Computed values

trigonal GeSi3O8 (space group P3, no. 143), +1.6% [0001] uniaxial strain; PBEsol; lattice parameter a: 5.036 Å; unit-cell parameter c: 8.896 Å; theoretical density: 2.421 g/cc; ⟨dNN⟩: 1.632 Å; minimum first-shell coordination distance d_min of O: 1.619 Å; longest O–neighbour distance in the first coordination sphere: 1.742 Å
monoclinic KNaGa2O4 (space group C2/m, no. 12); PBEsol; lattice parameter a: 11.52 Å; length of lattice vector b: 3.028 Å; unit-cell parameter c: 5.264 Å; theoretical density: 4.854 g/cc; ⟨dNN⟩: 2.129 Å
rhodochrosite (MnCO3) (space group R-3c, no. 167), spin-restricted; PBE; lattice parameter a: 4.572 Å; unit-cell parameter c: 14.21 Å; theoretical density: 4.453 g/cc; ⟨dNN⟩: 1.449 Å [experiment: MnCO3 (rhodochrosite, R-3c): a = 4.74, c = 15.54 Å, density 3.7 g/cm³ (at STP)]
orthorhombic TlGaPAs (space group Pmm2, no. 25), +1% [001] uniaxial strain; PBEsol; lattice parameter a: 4.068 Å; length of lattice vector b: 4.109 Å; unit-cell parameter c: 5.943 Å; theoretical density: 6.353 g/cc; ⟨dNN⟩: 2.468 Å; minimum first-shell coordination distance d_min of Ga: 2.406 Å
Pb2NiN2 (space group I4/mmm), at 8 GPa; rev-vdW-DF2; lattice parameter a: 3.631 Å; unit-cell parameter c: 11.67 Å; theoretical density: 10.82 g/cc; ⟨dNN⟩: 2.029 Å; minimum first-shell coordination distance d_min of Ni: 1.784 Å; longest Ni–neighbour distance in the first coordination sphere: 1.784 Å
monoclinic YInGa2Al2P6 (space group Cm, no. 8), under biaxial strain of -0.8% in the (010) plane; PBEsol; lattice parameter a: 14.78 Å; length of lattice vector b: 4.000 Å; unit-cell parameter c: 9.482 Å; theoretical density: 3.605 g/cc; ⟨dNN⟩: 2.386 Å; minimum first-shell coordination distance d_min of Al: 2.326 Å
rhombohedral Ni3SeO6 (space group R3, no. 146); PBEsol (remark: not the ground state); lattice parameter a: 4.972 Å; unit-cell parameter c: 13.42 Å; theoretical density: 6.085 g/cc; ⟨dNN⟩: 1.909 Å
Cd7S5Se2 (space group R3m), -4.5% biaxial strain in the (0001) plane; PBE; lattice parameter a: 4.058 Å; unit-cell parameter c: 75.73 Å; theoretical density: 5.097 g/cc; ⟨dNN⟩: 2.555 Å; minimum first-shell coordination distance d_min of Cd: 2.537 Å; longest Cd–neighbour distance in the first coordination sphere: 2.655 Å
HfTiV2O8 (space group Imm2), +0.8% biaxial strain in the (001) plane; LDA; lattice parameter a: 6.477 Å; length of lattice vector b: 6.548 Å; unit-cell parameter c: 5.862 Å; theoretical density: 6.094 g/cc; ⟨dNN⟩: 1.887 Å; minimum first-shell coordination distance d_min of V: 1.856 Å
cubic perovskite NaNbO3; PBEsol; lattice parameter a: 3.936 Å; theoretical density: 4.462 g/cc; ⟨dNN⟩: 2.131 Å; shortest distance between niobium and a neighbouring atom: 1.968 Å [experiment: a = 3.9 Å (perovskite, cubic perovskite cell); NaNbO3 (perovskite type): density 4.556 g/cm³ (X-ray cell volume)]
orthorhombic In4Ga2As3Sb3 (space group Amm2, no. 38), P = 3 GPa; PBEsol; lattice parameter a: 16.03 Å; length of lattice vector b: 5.535 Å; unit-cell parameter c: 6.129 Å; theoretical density: 7.262 g/cc; ⟨dNN⟩: 2.724 Å; minimum first-shell coordination distance d_min of Sb: 2.689 Å
trigonal SrCu2As2 (space group P-3m1, no. 164), under biaxial strain of -2.4% in the (0001) plane; r2SCAN; lattice parameter a: 3.957 Å; unit-cell parameter c: 7.420 Å; theoretical density: 6.017 g/cc; ⟨dNN⟩: 2.540 Å; minimum first-shell coordination distance d_min of Cu: 2.399 Å; longest Cu–neighbour distance in the first coordination sphere: 2.425 Å
GeBiGaTe4 (space group R3m), -2% biaxial strain in the (0001) plane; rev-vdW-DF2; lattice parameter a: 4.142 Å; unit-cell parameter c: 41.16 Å; theoretical density: 7.020 g/cc; ⟨dNN⟩: 2.920 Å; minimum first-shell coordination distance d_min of Bi: 3.040 Å; longest Bi–neighbour distance in the first coordination sphere: 3.266 Å
NbWS4, sheet; PBEsol; lattice parameter a: 3.233 Å; length of lattice vector b: 5.615 Å; ⟨dNN⟩: 2.411 Å; z_max − z_min of the atomic positions: 3.126 Å
monoclinic AlCl3 (space group C2/m, no. 12), -0.5% [010] uniaxial strain; PBE+D3(BJ); lattice parameter a: 5.944 Å; length of lattice vector b: 10.22 Å; unit-cell parameter c: 6.183 Å; theoretical density: 2.483 g/cc; ⟨dNN⟩: 2.326 Å; minimum first-shell coordination distance d_min of Cl: 2.325 Å [experiment: AlCl3 (C2/m): a = 5.914, b = 10.234, c = 6.148 Å (diffraction structure refinement, on the paper's own axes); unstrained AlCl3 (D015, C2/m): density 2.44 g/cm³]
monoclinic Hf3ZrN4 (space group C2/m, no. 12), under biaxial strain of -2% in the (010) plane; PBE; lattice parameter a: 10.47 Å; length of lattice vector b: 3.262 Å; unit-cell parameter c: 5.467 Å; theoretical density: 12.34 g/cc; ⟨dNN⟩: 2.222 Å; minimum first-shell coordination distance d_min of N: 2.211 Å